Simulation summary

At the DFT (PBE) level, barium ferroniobate (Ba2FeNbO6) (Amm2, No. 38) (-1.5% (001) biaxial strain) shows a cell volume per atom of 13.5 Å3/atom.

According to DFT (PBEsol), C14 Laves phase NbFe2 (-1.5% (0001) biaxial strain) (remark: doubtful) has an average DOS within approximately ±0.4 eV of the Fermi level of 1.264 states/eV per atom, a spin polarization P close to the Fermi level of 3.94 %, a max. atomic spin moment ms of 0.834 μ_B, a strain energy of 9.476 meV/atom and an average in-plane stress (σxx + σyy)/2 (tensile > 0) of -8.082 GPa.

According to DFT (r2SCAN), Li2CoVF7 (Imma, No. 74) has a calculated gap between occupied and unoccupied bands at the sampled k-points (may overestimate the band gap, reported as 0 below 0.1 eV) of 0.84 eV.

According to DFT (r2SCAN), manganese thiophosphate (MnPS3) (C2/m, No. 12) has a max. atomic spin moment ms of 4.355 μ_B. Measurements on it find an ordered moment of 4.43 μB (for Mn, by neutron diffraction).